First-principles data

| Formula | Space group | System | Method | Remark | Result | experiment |
|---|---|---|---|---|---|---|
| SrIn2I4 | C2/m | at 4 GPa | DD-r2SCANH+SOC | - | calculated minimum vertical band gap 2.504 eV | - |
| strontium zincate | Pnma, #62 | pressurized to 8 GPa | HSE06 | - | calculated minimum vertical band gap 4.066 eV | SrZnO2 (Pnma): band gap = 3.95 eV (nanostructure, optical absorption edge) |
| SeS | P1 | - | HSE06+D3 | - | calculated minimum vertical band gap 3.061 eV | - |
| Sr3PbSe4 | P4/mmm, #123 | (001) biaxial strain, ε = -1% | LDA | - | calculated minimum vertical band gap 1.129 eV | - |
| SiGe | R-3m, #166 | - | LDA | - | calculated minimum vertical band gap 0.595 eV | - |
| Ba2AgAuSb2 | Pc | +1% uniaxial strain along [100], other dimensions held | r²SCAN | doubtful: the gap is so narrow that the bands may be crossed or inverted | calculated minimum vertical band gap 0.196 eV | - |
| barium aluminum tantalate | Fm-3m, #225 | - | DD-PBE0 | - | calculated minimum vertical band gap 5.508 eV | - |
| thallous iodate | R3m, #160 | - | LDA | - | calculated minimum vertical band gap 1.567 eV | - |
| Hf4TiS6Se4 | P3m1, #156 | uniaxially strained by +1% along [1-100], zero transverse strain | HSE06+D3(BJ) | - | calculated minimum vertical band gap 0.956 eV; ΔE vs. the undeformed cell 0.996 meV atom⁻¹; uniaxial tensile stress (negative in compression) 1.455 GPa | - |
| AcSBr | P4/nmm, #129 | under uniaxial strain of +1.2% in the [001] direction | HSE06 | - | calculated minimum vertical band gap 4.479 eV; ΔE vs. the undeformed cell 1.101 meV atom⁻¹; uniaxial tensile stress (negative in compression) 0.899 GPa | - |
| gallium(II) oxide | Immm, #71 | (001) biaxial strain, ε = +4.5% | PBEsol | - | calculated minimum vertical band gap 1.177 eV | - |
| SrCO3 | R3m | +0.75% uniaxial strain along [0001] | PBE0-1/3 | - | calculated minimum vertical band gap 8.039 eV; ΔE vs. the undeformed cell -0.017 meV atom⁻¹; uniaxial tensile stress (negative in compression) 0.340 GPa | - |
| InGaSSe | R3m, #160 | (0001) biaxial strain, ε = -3% | HSEsol | - | calculated minimum vertical band gap 1.929 eV | - |
| Ga6AlAsSb6 | Imm2, #44 | uniaxially strained by +1% along [100], zero transverse strain | HSE06 | - | calculated minimum vertical band gap 0.868 eV; ΔE vs. the undeformed cell 0.957 meV atom⁻¹; uniaxial tensile stress (negative in compression) 1.082 GPa | - |
| Sb4Se3 | Pnma, #62 | pressurized to 1 GPa | rVV10 | - | calculated minimum vertical band gap 0.629 eV | - |
| Li2CaSe2 | P-3m1, #164 | - | PBEsol+D3(BJ) | - | calculated minimum vertical band gap 3.552 eV | - |